Ca4Ni4MnO28P7 (P1) | r2SCAN+U | mean atomic volume: 11.4 Å³/atom
Ta7Ni3O20 (Cmmm) | DFT (r2SCAN) | mean atomic volume: 11.3 Å³/atom
Mg5Sr7Si8O28 (P1) | DFT (r2SCAN) | mean atomic volume: 13.6 Å³/atom
Nd2Li2Si3 (Cmcm) | DFT (r2SCAN) | mean atomic volume: 19.9 Å³/atom
Al2Mg15LiTe18 (P-1) | DFT (r2SCAN) | mean atomic volume: 33.8 Å³/atom
YTlTeSe (P21/m) | r2SCAN+rVV10 | mean atomic volume: 31.3 Å³/atom
MnGa3Nb11WO36 (P1) | DFT (r2SCAN) | mean atomic volume: 11.8 Å³/atom
indium vanadate-I | r2SCAN+rVV10 | mean atomic volume: 13.7 Å³/atom [experiment: InVO4 (Cmcm): volume 13.53 Å³/atom (diffraction)]
Al8Hf3Sc (R3m) | DFT (r2SCAN) | mean atomic volume: 17.3 Å³/atom
TaPaK2O6 (Fm-3m) | DFT (r2SCAN) | mean atomic volume: 14.6 Å³/atom
TiScO3 (R-3) | r2SCAN+U | mean atomic volume: 11.2 Å³/atom
Ag3S2O7 (P-1) | DFT (r2SCAN) | mean atomic volume: 14.3 Å³/atom